Computed values

According to PBE, Ga5AlN6 (Cm, No. 8) (biaxial ε_∥ = -3%, (001) plane) has a unit cell dimension a of 11.45 Å, a cell parameter along the b axis of 3.107 Å, a unit-cell parameter c of 7.755 Å, a volumetric mass density of 5.722 g/cm^3, a mean nearest-neighbour (NN) spacing of 1.920 Å and a shortest Al–X distance (X in the first shell) of 1.887 Å.

According to rVV10, ordered In0.25Ga0.75Te (P3m1, No. 156) ([1-100] axis strained uniaxially by +1.5%) has a unit cell dimension a of 4.282 Å, a volumetric mass density of 5.232 g/cm^3, a mean nearest-neighbour (NN) spacing of 2.675 Å, a shortest In–X distance (X in the first shell) of 2.660 Å, a longest In–neighbour distance in the first coordination sphere of 2.872 Å and a mean lateral strain ε_lat of -0.453 %.

According to rVV10, ScGe2GaTe5 (P3m1, No. 156) has a unit cell dimension a of 4.182 Å, a unit-cell parameter c of 17.61 Å, a volumetric mass density of 5.591 g/cm^3 and a mean nearest-neighbour (NN) spacing of 2.874 Å.

At the PBEsol level, Y2HfNb (Pmm2, No. 25) shows a unit cell dimension a of 3.236 Å, a cell parameter along the b axis of 5.077 Å, a unit-cell parameter c of 5.881 Å, a volumetric mass density of 7.721 g/cm^3 and a mean nearest-neighbour (NN) spacing of 3.028 Å.

At the PBE+D3(BJ) level, Al2SeS (P-6m2) shows a unit cell dimension a of 3.636 Å, a unit-cell parameter c of 15.99 Å, a volumetric mass density of 2.994 g/cm^3, a mean nearest-neighbour (NN) spacing of 2.382 Å, a shortest Al–X distance (X in the first shell) of 2.337 Å and a longest Al–neighbour distance in the first coordination sphere of 2.570 Å.

According to PBEsol, NaTlIn2C2 (P-6m2, No. 187) has a unit cell dimension a of 3.720 Å, a unit-cell parameter c of 9.896 Å, a volumetric mass density of 6.736 g/cm^3 and a mean nearest-neighbour (NN) spacing of 2.502 Å.

In experiments on YAl2Si2 (P-3m1) at ambient pressure, a = 4.195, c = 6.581 Å (diffraction). According to PBEsol, YAl2Si2 (P-3m1, No. 164) (at a pressure of 8 GPa) has a unit cell dimension a of 4.063 Å, a unit-cell parameter c of 6.324 Å, a volumetric mass density of 3.655 g/cm^3, a mean nearest-neighbour (NN) spacing of 2.515 Å, a shortest Al–X distance (X in the first shell) of 2.434 Å and a longest Al–neighbour distance in the first coordination sphere of 2.472 Å.

As measured, NaMgF3 (Pnma) has a = 5.484, b = 7.654, c = 5.325 Å (293 K, diffraction, on the paper's own axes). As measured, unstrained NaMgF3 (neighborite, perovskite type, Pcmn, Pnma) has a density of 3.058 g/cm³ (X-ray density). According to r2SCAN, NaMgF3 (Pnma) (+2.25% biaxial strain in the (001) plane) has a unit cell dimension a of 5.602 Å, a cell parameter along the b axis of 7.792 Å, a unit-cell parameter c of 5.233 Å, a volumetric mass density of 3.032 g/cm^3, a mean nearest-neighbour (NN) spacing of 2.050 Å and a shortest Mg–X distance (X in the first shell) of 1.984 Å.

At the PBE+U level, Fe2ReO6 (P42/mnm, No. 136) shows a unit cell dimension a of 4.647 Å and a unit-cell parameter c of 9.143 Å.

At the r2SCAN level, ScGaGeSiO7 (P1, No. 1) (biaxial ε_∥ = -2%, (001) plane) shows a unit cell dimension a of 4.711 Å, a cell parameter along the b axis of 5.077 Å, a unit-cell parameter c of 5.360 Å, a volumetric mass density of 4.492 g/cm^3, a mean nearest-neighbour (NN) spacing of 1.729 Å and a shortest Ga–X distance (X in the first shell) of 1.883 Å.

At the PBEsol level, In2AlAsSb2 (P3m1, No. 156) (at a pressure of 2 GPa) shows a unit cell dimension a of 4.373 Å, a unit-cell parameter c of 10.69 Å, a volumetric mass density of 5.395 g/cm^3 and a mean nearest-neighbour (NN) spacing of 2.609 Å.

At the PBE level, Cs3RbCl4 (Cmmm) (+1% uniaxial strain along [010]) shows a unit cell dimension a of 8.290 Å, a cell parameter along the b axis of 16.76 Å, a unit-cell parameter c of 4.141 Å, a volumetric mass density of 3.614 g/cm^3, a mean nearest-neighbour (NN) spacing of 3.566 Å and a shortest Cl–X distance (X in the first shell) of 3.546 Å.

As measured, MnAlGe (P4/nmm) has a = 3.914 Å and a density of 5.65 g/cm³ (tetragonal). According to PBEsol, Cu2Sb-type MnAlGe (P4/nmm, No. 129) has a unit cell dimension a of 3.848 Å, a unit-cell parameter c of 5.829 Å, a volumetric mass density of 5.947 g/cm^3, a mean nearest-neighbour (NN) spacing of 2.506 Å, a shortest Al–X distance (X in the first shell) of 2.519 Å and a longest Al–neighbour distance in the first coordination sphere of 2.723 Å.

At the PBEsol level, Ir2Pb2O7 (Fd-3m) shows a unit cell dimension a of 10.27 Å, a volumetric mass density of 11.18 g/cm^3, a mean nearest-neighbour (NN) spacing of 2.053 Å, a shortest Pb–X distance (X in the first shell) of 2.223 Å and a longest Pb–neighbour distance in the first coordination sphere of 2.223 Å.

In experiments on Cu5Zn8 (I-43m), a = 8.859 Å (γ (D8_2)). At the PBE level, γ-Cu5Zn8 shows a unit cell dimension a of 8.883 Å, a volumetric mass density of 7.966 g/cm^3, a mean nearest-neighbour (NN) spacing of 2.547 Å, a shortest Cu–X distance (X in the first shell) of 2.537 Å and a longest Cu–neighbour distance in the first coordination sphere of 2.827 Å.

At the r2SCAN level, YScIn2N4 (R-3m, No. 166) ([11-20] axis strained uniaxially by -1.5%) shows a unit cell dimension a of 3.339 Å, a unit-cell parameter c of 31.88 Å, a volumetric mass density of 6.860 g/cm^3, a mean nearest-neighbour (NN) spacing of 2.309 Å, a shortest In–X distance (X in the first shell) of 2.327 Å and a longest In–neighbour distance in the first coordination sphere of 2.377 Å.